r2SCAN meta-GGA predicts that the (210) face of LiLa8Ag7O16 (#2) has a γ_surf of 0.57 J/m2.
r2SCAN meta-GGA gives the (010) surface of Sc8As4S3 (C2/m) a γ_surf of 0.69 J/m2.
r2SCAN meta-GGA predicts that the (001) face of NaAg23S8F8 (#1) (remark: perhaps lowered by a distortion) has a γ_surf of 0.36 J/m2.
r2SCAN meta-GGA gives ZrNiSi2 (#63) a bulk modulus of 169 GPa.
r2SCAN meta-GGA predicts that Sc2Rh3Au3 (Pmmm) has a bulk modulus of 173 GPa.
HSE06 hybrid DFT gives Cu3PSe2S2 (Pmn21) (carriers: electrons) a HSE06 electron effective mass along the lightest direction without SOC of 0.43 m_e, a HSE06 electron effective mass along the heaviest direction without SOC of 1.13 m_e, an assured DOS mass m_d* for electrons from non-SOC HSE06 of 0.27 m_e, an electron Fermi surface complexity factor (HSE06, no SOC) of 1.8, an assured HSE06 conduction-band complexity factor without SOC of 0.90 and a non-SOC HSE06 minimum direct CB to CB+1 energy difference near the conduction band bottom of 0.06 eV.
RPBE predicts that YZr2N3 (I4/mmm) has a H adsorption energy (RPBE) of -0.13 eV.
When Ca2GeO4 (Pnma) is measured, the volume is 14.46 Å³/atom (295 K, diffraction). r2SCAN meta-GGA predicts that Ca2GeO4 (dicalcium germanate) (#62) has a cell volume per atom of 14.4 Å³/atom.
r2SCAN meta-GGA predicts that the (010) face of Y3Mg2Pd3 (#63) has a WF of 3.34 eV.
r2SCAN meta-GGA gives the (211) face of inverse spinel magnesium gallium oxide (#74) a γ_surf of 1.66 J/m2.
r2SCAN+rVV10 gives BaSn3O4 (P21/c) a bulk modulus of 31 GPa.
r2SCAN+rVV10 predicts that a neutral Bi monovacancy (V_Bi) in Ca3Au2Bi2 (#71) has a vacancy-induced Δμ_tot of 0.00 μ_B.
r2SCAN+rVV10 gives a neutral Te monovacancy (V_Te) in ordered In0.25Ga0.75Te (#186) (Te-rich) a formation enthalpy of 1.60 eV.
HSE06 hybrid DFT gives ordered CaMnGe0.125Si0.875O4 (#8) a crystallographic density D_x of 3.54 g/cm^3 and an energy above the convex hull of competing phases of 1 meV atom⁻¹.
r2SCAN meta-GGA gives Ba2MoN3 (#64) a cell volume per atom of 19.7 Å³/atom.
r2SCAN meta-GGA gives CaTi5O11 (#14) a magnetization M of 0.00 μB/atom.